Computed values

Formula, Symmetry, Functional, Calculated electronic band gap [eV], measured
Bi2Te3-type indium(III) telluride, "R-3m, #166", rev-vdW-DF2, 0.0, "In2Te3 (F-43m): band gap = 1.04 eV (298 K, indirect)"
hexagonal diamond silicon, "P63/mmc, #194", HSE06, 1.0, "band gap = 1.2 eV (4-layer polytype, optical transmission)"